With PBE, we obtain for CaCuOS in Pmmm, no. 47 a ⟨vF⟩ of 5.862 10⁵ m/s.
Calculations on MgCuO2 in R-3m, no. 166 with PBE (remark: doubtful: it includes the strain energy of another functional's geometry) yield a formation energy of -1.5 eV atom⁻¹.
Calculations on Mo2STe3 in Imm2 (-1% biaxial strain in the (010) plane) with r2SCAN+rVV10 yield an average volume per atom of 24 Å³/atom.
Calculations on Mo5W3 in Im-3m, no. 229 with PBE yield an average volume per atom of 16 Å³/atom.
Calculations on matlockite-type BaFCl in P4/nmm (+2.4% biaxial strain in the (001) plane, other dimensions held) with PBE yield a lowest optical phonon frequency at Γ (imaginary shown as negative) of 72.32 cm⁻¹, an average ε∞ of 2.855, a zero-frequency electronic refractive index (directional average) of 1.690 and a birefringence (ne − no) of -0.008. As measured, unstrained BaFCl (tetragonal, P4/nmm) has a refractive index of 1.64 (single value).
Calculations on Al4PAsSb2 in P3m1, no. 156 with HSE06 yield a calculated VBM–CBM gap of 0.9 eV.
Calculations on orthorhombic platinum monosilicide (+2% biaxial strain in the (100) plane) with PBE yield a density of states N(E) averaged over approximately EF ± 0.2 eV of 0.236 states/eV per atom.
With rSCAN, we obtain for YScAlInN4 in Cm (+2.4% uniaxial strain along [001]) an effective mass of electrons of 0.46 m0.
With PBE+D3(BJ), we obtain for CuSn3O4 in Pmm2 (at 4.5 GPa) a density of states N(E) averaged over approximately EF ± 0.2 eV of 0.275 states/eV per atom, a spin polarization P close to the Fermi level of 10.27 % and a highest spin magnetic moment among all atomic sites of 0.082 μB.
With AM05, we obtain for HfTi3N4 in Cmmm, no. 65 (-1% biaxial strain in the (001) plane) a density of states N(E) averaged over approximately EF ± 0.2 eV of 0.406 states/eV per atom.
Calculations on O3-NaScO2 (+1.5% biaxial strain in the (0001) plane) with PBEsol (remark: without LO-TO splitting) yield a highest-frequency Γ mode without LO–TO splitting of 514 cm⁻¹.
With PET-OMat-S (machine-learned potential), we obtain for IrCoNi2Si4 in Pm, no. 6 (-1.2% biaxial strain in the (001) plane) an E_strain of 3.403 meV per atom and a mean in-plane stress σ∥ (positive = tensile) of -3.695 GPa.
With r2SCAN+rVV10, we obtain for PbSn4Se5 in I4/mmm, no. 139 a calculated VBM–CBM gap of 0.0 eV.
With r²SCAN, we obtain for Na9Ga4 in Cmcm, no. 63 (at 1 GPa) (remark: doubtful) a density of states N(E) averaged over approximately EF ± 0.4 eV of 0.365 states/eV per atom.
With TASK, we obtain for cubic strontium titanium trioxide in Pm-3m, no. 221 (at 3 GPa) an effective mass of electrons of 0.63 m0. Measurements on SrTiO3 (Pm-3m) find an electron mass of 1.8 mₑ (roughly, a density-of-states mass, at light doping, below 9 K, from the electronic specific heat, on Nb-doped single crystals).
With HSE06@PBE, we obtain for SnSi2Se6 in C2, no. 5 a calculated VBM–CBM gap of 1.5 eV.
Calculations on γ-lithium aluminium oxide (+1% biaxial strain in the (001) plane) with HSEsol yield a calculated minimum direct band gap of 6.290 eV.
With PBE, we obtain for Sr2PtPd3As4 in Cm an average volume per atom of 21 Å³/atom.
With SevenNet-0 (machine-learned potential), we obtain for SrHfNi2Sb2 in R3m (+1% uniaxial strain along [1-100]) an E_strain of 0.586 meV per atom and a uniaxial normal stress (compression negative) of 0.795 GPa.
With LDA, we obtain for Al4Se3S in P3m1, no. 156 (-0.5% biaxial strain in the (0001) plane) an E_strain of 0.475 meV per atom and a mean in-plane stress σ∥ (positive = tensile) of -0.622 GPa.
With PBEsol, we obtain for a sheet of SnTiSe4 (remark: doubtful) a density of states N(E) averaged over approximately EF ± 0.2 eV of 0.204 states/eV per atom.
Calculations on a sheet of aurous bromide (+3% uniaxial strain in its plane, at right angles to a shortest lattice vector) with PBEsol yield a calculated minimum direct band gap of 1.959 eV.
Calculations on HfWN2 in P-6m2, no. 187 (-1.6% uniaxial strain along [0001]) with revPBE yield a calculated VBM–CBM gap of 0.0 eV.
With r²SCAN, we obtain for Pd2Ni6Ge7Si in Pm, no. 6 (+0.5% biaxial strain in the (001) plane) a density of states N(E) averaged over approximately EF ± 0.4 eV of 0.291 states/eV per atom, an E_strain of 0.385 meV per atom and a mean in-plane stress σ∥ (positive = tensile) of 1.147 GPa.
Calculations on GeSb2Se4 in I-4m2 with rev-vdW-DF2 yield an average volume per atom of 26 Å³/atom.
With PBEsol, we obtain for In5P4Sb in R3m, no. 160 (-1% biaxial strain in the (11-20) plane) an average volume per atom of 27 Å³/atom.
With PBEsol, we obtain for GaAlO3 in R-3c (on the lattice of InAlO3) a calculated minimum direct band gap of 1.990 eV. In experiments on GaAlO3 (alloy, R-3c), the band gap is 6.45 eV (film, XPS energy-loss onset).
Calculations on B3 aluminum monophosphide (at 1.5 GPa) with r2SCAN+D3(BJ) yield an average volume per atom of 20 Å³/atom.
Calculations on thorium orthogermanate in I41/amd, no. 141 (-2% uniaxial strain along [100]) with r²SCAN yield a lowest optical phonon frequency at Γ (imaginary shown as negative) of 93.32 cm⁻¹, an average ε∞ of 3.733 and a zero-frequency electronic refractive index (directional average) of 1.932. Experimentally, unstrained ThGeO4 (I41/amd) has a refractive index of 1.954 (at 589 nm, along c, polarizing microscope).
With PBE, we obtain for WTi2CrN4 in P-3m1, no. 164 (remark: not the ground state) a density of states N(E) averaged over approximately EF ± 0.2 eV of 0.440 states/eV per atom and a highest spin magnetic moment among all atomic sites of 1.848 μB.
With r²SCAN, we obtain for SnSi3C2Ge2 in P3m1 (remark: doubtful: it includes the strain energy of another functional's geometry) a formation energy of 0.2 eV atom⁻¹.
Calculations on CdSnHg2Se4 in Pmmm, no. 47 (-3% biaxial strain in the (001) plane) with PBEsol yield a length of lattice vector a of 3.942 Å, a lattice parameter b of 5.550 Å, a unit-cell edge length c of 8.347 Å, a ρ of 8.621 g/cc, a mean distance to the closest neighbouring atom of 2.775 Å and a shortest Se–X distance (X in the first shell) of 2.775 Å.